{"formula": "Mg2CdHgZn2Te6", "sg": "P2", "case": "+1.2% biaxial strain in the (001) plane", "xc": "HSE06", "cell parameter a [angstrom]": 4.604, "lattice parameter b [angstrom]": 10.31, "unit-cell edge length c [angstrom]": 7.451, "density [g/cm3]": 5.907, "mean nearest-neighbour distance [angstrom]": 2.774, "shortest Mg–X distance (X in the first shell) [angstrom]": 2.815}
{"formula": "Mo2SSeTe2", "sg": "R3m", "case": "-2.4% biaxial strain in the (0001) plane", "xc": "r²SCAN+rVV10", "cell parameter a [angstrom]": 3.309, "unit-cell edge length c [angstrom]": 40.64, "density [g/cm3]": 7.216, "mean nearest-neighbour distance [angstrom]": 2.544, "shortest Se–X distance (X in the first shell) [angstrom]": 2.517, "maximum distance from Se to its first-shell neighbors [angstrom]": 2.517}
{"formula": "elemental nitrogen", "sg": "C2/c", "case": "at 6 GPa", "xc": "rVV10", "cell parameter a [angstrom]": 5.426, "lattice parameter b [angstrom]": 3.390, "unit-cell edge length c [angstrom]": 6.254, "density [g/cm3]": 1.745, "mean nearest-neighbour distance [angstrom]": 1.102, "shortest N–X distance (X in the first shell) [angstrom]": 1.102, "experiment": "N2 (solid) at ambient pressure: density 1.04 g/cm³ (solid state)"}
{"formula": "Mg4Bi2AsPO12", "sg": "Amm2", "case": "at 6 GPa", "xc": "r2SCAN", "cell parameter a [angstrom]": 5.279, "lattice parameter b [angstrom]": 7.725, "unit-cell edge length c [angstrom]": 11.73, "density [g/cm3]": 5.643, "mean nearest-neighbour distance [angstrom]": 1.804, "maximum distance from As to its first-shell neighbors [angstrom]": 1.678}
{"formula": "Mg2TaPt3", "sg": "P4/mmm", "xc": "r2SCAN", "cell parameter a [angstrom]": 2.895, "unit-cell edge length c [angstrom]": 11.24, "density [g/cm3]": 14.35, "mean nearest-neighbour distance [angstrom]": 2.762}
{"formula": "Ta4NbW", "sg": "C2/m", "case": "-0.8% biaxial strain in the (010) plane", "xc": "r2SCAN", "cell parameter a [angstrom]": 10.31, "lattice parameter b [angstrom]": 3.291, "unit-cell edge length c [angstrom]": 6.525, "density [g/cm3]": 15.83, "mean nearest-neighbour distance [angstrom]": 2.795, "shortest Nb–X distance (X in the first shell) [angstrom]": 2.821}
{"formula": "Zr4AuGa", "sg": "I422", "xc": "r2SCAN", "cell parameter a [angstrom]": 6.792, "unit-cell edge length c [angstrom]": 5.402, "density [g/cm3]": 8.416, "mean nearest-neighbour distance [angstrom]": 2.838, "average bond length from Au to its 2 closest atoms [angstrom]": 2.701}
{"formula": "Ca2CdO3", "sg": "Immm", "xc": "r2SCAN", "cell parameter a [angstrom]": 3.245, "lattice parameter b [angstrom]": 4.079, "unit-cell edge length c [angstrom]": 12.99, "density [g/cm3]": 4.647, "mean nearest-neighbour distance [angstrom]": 2.161}
{"formula": "lanthanum lutetium oxide", "sg": "P3m1", "xc": "PBEsol", "cell parameter a [angstrom]": 3.748, "unit-cell edge length c [angstrom]": 5.873, "density [g/cm3]": 8.412, "mean nearest-neighbour distance [angstrom]": 2.270, "shortest La–X distance (X in the first shell) [angstrom]": 2.324, "maximum distance from La to its first-shell neighbors [angstrom]": 2.619}
{"formula": "V3Mo2", "sg": "R-3m", "case": "at 6 GPa", "xc": "r2SCAN", "cell parameter a [angstrom]": 4.206, "unit-cell edge length c [angstrom]": 13.47, "density [g/cm3]": 8.318, "mean nearest-neighbour distance [angstrom]": 2.575, "shortest V–X distance (X in the first shell) [angstrom]": 2.570, "maximum distance from V to its first-shell neighbors [angstrom]": 3.025}
{"formula": "BaCuCrAs2", "sg": "I-4m2", "xc": "r2SCAN", "cell parameter a [angstrom]": 4.128, "unit-cell edge length c [angstrom]": 12.95, "density [g/cm3]": 6.061, "mean nearest-neighbour distance [angstrom]": 2.673, "average bond length from Ba to its 20 closest atoms [angstrom]": 3.749}
{"formula": "W7Ag", "sg": "C2/m", "xc": "r2SCAN", "cell parameter a [angstrom]": 5.506, "lattice parameter b [angstrom]": 8.940, "unit-cell edge length c [angstrom]": 5.512, "density [g/cm3]": 18.06, "mean nearest-neighbour distance [angstrom]": 2.711, "angle β between the conventional lattice vectors a and c [degrees]": 109.0}
{"formula": "Cs4AuBr2Cl", "sg": "P2/m", "xc": "r2SCAN", "cell parameter a [angstrom]": 8.851, "lattice parameter b [angstrom]": 5.103, "unit-cell edge length c [angstrom]": 8.862, "density [g/cm3]": 4.063, "mean nearest-neighbour distance [angstrom]": 3.584, "angle β between the conventional lattice vectors a and c [degrees]": 109.4}
{"formula": "silver aluminum diselenide", "sg": "P-4m2", "case": "+1.2% biaxial strain in the (001) plane", "xc": "r2SCAN", "cell parameter a [angstrom]": 3.985, "unit-cell edge length c [angstrom]": 6.238, "density [g/cm3]": 4.907, "mean nearest-neighbour distance [angstrom]": 2.478, "shortest Al–X distance (X in the first shell) [angstrom]": 2.421, "maximum distance from Al to its first-shell neighbors [angstrom]": 2.421, "experiment": "unstrained AgAlSe2 (chalcopyrite, I-42d): density 5.07 g/cm³ (X-ray)"}
{"formula": "Ni2Ga2Sn", "sg": "P-3m1", "case": "-1.5% biaxial strain in the (0001) plane", "xc": "r2SCAN", "cell parameter a [angstrom]": 4.184, "unit-cell edge length c [angstrom]": 4.909, "density [g/cm3]": 8.381, "mean nearest-neighbour distance [angstrom]": 2.405, "shortest Ni–X distance (X in the first shell) [angstrom]": 2.375, "maximum distance from Ni to its first-shell neighbors [angstrom]": 2.839}
{"formula": "PbSe2", "sg": "Pa-3", "xc": "r2SCAN", "cell parameter a [angstrom]": 7.228, "density [g/cm3]": 6.424, "mean nearest-neighbour distance [angstrom]": 2.608}
{"formula": "CsSrH2F", "sg": "P4/mmm", "case": "+1% biaxial strain in the (001) plane", "xc": "r2SCAN", "cell parameter a [angstrom]": 4.895, "unit-cell edge length c [angstrom]": 4.754, "density [g/cm3]": 3.521, "mean nearest-neighbour distance [angstrom]": 2.612, "shortest F–X distance (X in the first shell) [angstrom]": 2.377, "maximum distance from F to its first-shell neighbors [angstrom]": 2.377}
{"formula": "D019 Ni3In", "case": "+3% biaxial strain in the (11-20) plane", "xc": "r2SCAN", "cell parameter a [angstrom]": 5.376, "unit-cell edge length c [angstrom]": 4.310, "density [g/cm3]": 9.212, "mean nearest-neighbour distance [angstrom]": 2.507, "shortest Ni–X distance (X in the first shell) [angstrom]": 2.481, "maximum distance from Ni to its first-shell neighbors [angstrom]": 2.896, "experiment": "unstrained Ni3In (P63/mmc): a = 5.332, c = 4.234 Å"}
{"formula": "ordered ZnGa0.5Al0.5", "sg": "C2/m", "case": "at 4 GPa", "xc": "r2SCAN", "cell parameter a [angstrom]": 9.156, "lattice parameter b [angstrom]": 2.768, "unit-cell edge length c [angstrom]": 4.747, "density [g/cm3]": 6.372, "mean nearest-neighbour distance [angstrom]": 2.729, "shortest Al–X distance (X in the first shell) [angstrom]": 2.740}
{"formula": "PbGeSi4", "sg": "Cm", "xc": "HSE06", "cell parameter a [angstrom]": 13.33, "lattice parameter b [angstrom]": 4.023, "unit-cell edge length c [angstrom]": 5.726, "density [g/cm3]": 4.691, "mean nearest-neighbour distance [angstrom]": 2.403, "average bond length from Pb to its 4 closest atoms [angstrom]": 2.645}
{"formula": "InGa2BP4", "sg": "R3m", "xc": "r2SCAN", "cell parameter a [angstrom]": 3.781, "unit-cell edge length c [angstrom]": 37.61, "density [g/cm3]": 4.161, "mean nearest-neighbour distance [angstrom]": 2.243, "shortest B–X distance (X in the first shell) [angstrom]": 1.956, "maximum distance from B to its first-shell neighbors [angstrom]": 1.956}
{"formula": "FrNa2AsS4", "sg": "I-42m", "xc": "r2SCAN", "cell parameter a [angstrom]": 7.238, "unit-cell edge length c [angstrom]": 8.912, "density [g/cm3]": 3.358, "mean nearest-neighbour distance [angstrom]": 2.516, "shortest Na–X distance (X in the first shell) [angstrom]": 2.850, "maximum distance from Na to its first-shell neighbors [angstrom]": 2.850}
{"formula": "ordered SrS0.5Se0.5", "sg": "P4/mmm", "case": "-0.75% biaxial strain in the (110) plane", "xc": "r2SCAN", "cell parameter a [angstrom]": 4.349, "unit-cell edge length c [angstrom]": 6.120, "density [g/cm3]": 4.107, "mean nearest-neighbour distance [angstrom]": 3.060, "shortest S–X distance (X in the first shell) [angstrom]": 3.060, "maximum distance from S to its first-shell neighbors [angstrom]": 3.090}
{"formula": "ordered Mg0.6Zn0.4O", "sg": "Immm", "xc": "r2SCAN", "cell parameter a [angstrom]": 2.995, "lattice parameter b [angstrom]": 4.225, "unit-cell edge length c [angstrom]": 14.95, "density [g/cm3]": 4.980, "mean nearest-neighbour distance [angstrom]": 2.098, "shortest Zn–X distance (X in the first shell) [angstrom]": 2.113}
{"formula": "Ba2IrCu", "sg": "R3m", "case": "at 0.5 GPa", "xc": "r2SCAN", "cell parameter a [angstrom]": 4.372, "unit-cell edge length c [angstrom]": 25.03, "density [g/cm3]": 6.378, "mean nearest-neighbour distance [angstrom]": 2.878, "shortest Ba–X distance (X in the first shell) [angstrom]": 3.232, "maximum distance from Ba to its first-shell neighbors [angstrom]": 3.234}
{"formula": "La2FeZnO6", "sg": "R-3", "xc": "PBEsol", "cell parameter a [angstrom]": 5.504, "unit-cell edge length c [angstrom]": 13.06, "density [g/cm3]": 7.200, "mean nearest-neighbour distance [angstrom]": 1.997, "shortest La–X distance (X in the first shell) [angstrom]": 2.406, "maximum distance from La to its first-shell neighbors [angstrom]": 2.753}
{"formula": "tin(IV) oxide", "sg": "Pbca", "case": "+0.5% biaxial strain in the (001) plane", "xc": "HSE06", "cell parameter a [angstrom]": 5.096, "lattice parameter b [angstrom]": 10.04, "unit-cell edge length c [angstrom]": 5.121, "density [g/cm3]": 7.644, "mean nearest-neighbour distance [angstrom]": 2.066, "shortest O–X distance (X in the first shell) [angstrom]": 2.041, "experiment": "unstrained SnO2 (cassiterite, P42/mnm): density 6.95 g/cm³ (single crystal)"}
{"formula": "copper(I) chromite", "sg": "Cmcm", "case": "+3% uniaxial strain along [100]", "xc": "PBEsol", "cell parameter a [angstrom]": 3.047, "lattice parameter b [angstrom]": 4.899, "unit-cell edge length c [angstrom]": 11.41, "density [g/cm3]": 5.755, "mean nearest-neighbour distance [angstrom]": 1.865, "shortest Cu–X distance (X in the first shell) [angstrom]": 1.831}
{"formula": "RuCo2Ag", "sg": "P3m1", "case": "at 9 GPa", "xc": "r2SCAN", "cell parameter a [angstrom]": 2.619, "unit-cell edge length c [angstrom]": 8.534, "density [g/cm3]": 10.71, "mean nearest-neighbour distance [angstrom]": 2.473, "shortest Ru–X distance (X in the first shell) [angstrom]": 2.511, "maximum distance from Ru to its first-shell neighbors [angstrom]": 2.866}
{"formula": "Hf2CrN3", "sg": "Immm", "case": "-1.5% biaxial strain in the (001) plane", "xc": "r2SCAN", "cell parameter a [angstrom]": 3.078, "lattice parameter b [angstrom]": 4.413, "unit-cell edge length c [angstrom]": 9.467, "density [g/cm3]": 11.65, "mean nearest-neighbour distance [angstrom]": 2.165, "shortest Cr–X distance (X in the first shell) [angstrom]": 2.169}
{"formula": "ordered Mg0.5Cd0.5O", "sg": "R3m", "case": "+1.2% biaxial strain in the (0001) plane", "xc": "r2SCAN", "cell parameter a [angstrom]": 3.413, "unit-cell edge length c [angstrom]": 16.92, "density [g/cm3]": 4.923, "mean nearest-neighbour distance [angstrom]": 2.028, "shortest O–X distance (X in the first shell) [angstrom]": 1.943, "maximum distance from O to its first-shell neighbors [angstrom]": 2.209}
{"formula": "LiCaCoH6", "sg": "F-43m", "xc": "r2SCAN", "cell parameter a [angstrom]": 6.750, "density [g/cm3]": 2.418, "mean nearest-neighbour distance [angstrom]": 1.718, "shortest Ca–X distance (X in the first shell) [angstrom]": 2.392, "maximum distance from Ca to its first-shell neighbors [angstrom]": 2.392}